Calculated properties

crystal & space group & system & measured & theory & remark & result \\
\hline
As₂HfSr & R-3m, No. 166 & - & - & RPA on RPBE's orbitals, for r²SCAN's lowest face & - & E_surf (RPA) 0.69 J/m2 \\
D019 WIr3 & P63/mmc & (10-10) surface & - & r²SCAN+rVV10 & - & surface energy σ 3.53 J/m2 \\
B2 NiAl & Pm-3m & - & band gap 0 eV (CsCl structure, metallic, no gap) & r2SCAN & - & calculated bandgap 0.00 eV \\
LiNi4Ge2 & P42/mnm & (100) surface & - & the study of adsorption in HSE06+D4 (starting from r²SCAN's structures) & - & E_ads(H) from HSE06+D4 -0.79 eV; energy of adsorption of CH₃ from the D4-corrected HSE06 hybrid functional 0.15 eV; E_ads(H) − E_ads(CH₃) (HSE06+D4) -0.94 eV \\
CsCl-type OsTi(110) surface & - & - & - & r2SCAN & on (110), next to Os and Ti & DFT-r2SCAN energy of side-by-side H₂O dissociation products -3.03 eV \\
B₃O₆Sc(031) surface & Ibam, No. 72 & - & - & r2SCAN & - & surface energy σ 0.75 J/m2 \\
Ba₂Hf₇O₁₆ & R-3, No. 148 & - & - & HSE06 & - & V/N 12.9 Å³ per atom \\
PZT 75/25 (Pb₄Zr₃TiO₁₂) & I4mm, No. 107 & - & - & HSE06 & - & calculated fundamental gap including spin–orbit effects 3.01 eV; calculated density 7.87 g/cc; ΔE vs. competing phases 48 meV/atom \\
MgBe35(CN2)36 & I-42m & - & - & r2SCAN & - & magnetic moment per atom 0.00 μB per atom \\
Al₄CdSSb₄ & R3m, No. 160 & - & - & r²SCAN+rVV10 & - & incompressibility 57 GPa \\
SSeSn₂ & Pmc2₁, No. 26 & - & - & G₀W₀@r²SCAN (with r²SCAN's spin-orbit coupling added) & - & calculated spin-orbit-corrected G0W0 minimum direct gap 1.54 eV; calculated Eg,dir − Eg (G0W0+SOC) 0.45 eV \\
calcium pyroniobate (Ca₂Nb₂O₇) & P2₁, No. 4 & - & formation enthalpy -3.153 eV/atom (298.15 K) & HSE06 & - & heat of formation -3.03 eV atom⁻¹ \\